- C1 Si2 Sn1 in Pmm2, at 2.5 GPa: PBEsol mean atomic volume 16.8 A^3/atom
- ordered Cd₀.₅Hg₀.₅Se in P4̄m2: PBE mean atomic volume 30.2 A^3/atom
- cubic CeO₂: PBE mean atomic volume 13.8 A^3/atom [experiment: volume 13.20 Å³/atom (diffraction)]
- ordered Zn₀.₂₅Cd₀.₇₅S in P4̄3m: PBE electron effective mass m* 0.13 m0
- MoIrSe4 in P2/m: rVV10 calculated energy band gap 0.00 eV
- rock-salt InN in Fm-3m: r2SCAN calculated direct band gap 1.253 eV [experiment: InN (P63mc): band gap 0.7 eV (photoluminescence)]
- Ag1 Cu3 O2 in R3̄m: GW (G₀W₀@PBE) calculated direct band gap 1.510 eV
- ordered W₀.₇₅Mo₀.₂₅Ge₀.₂₅Si₁.₇₅ in Cm: PET-MAD-S 1.6 (machine-learned potential) shear modulus (VRH average) 170.5 GPa, E_VRH 396.7 GPa, isotropic Poisson ratio (VRH) 0.163, polycrystalline P-wave velocity 6.721 km/s, polycrystalline transverse sound velocity 4.264 km/s, Debye temperature ΘD from the average sound velocity 586.0 K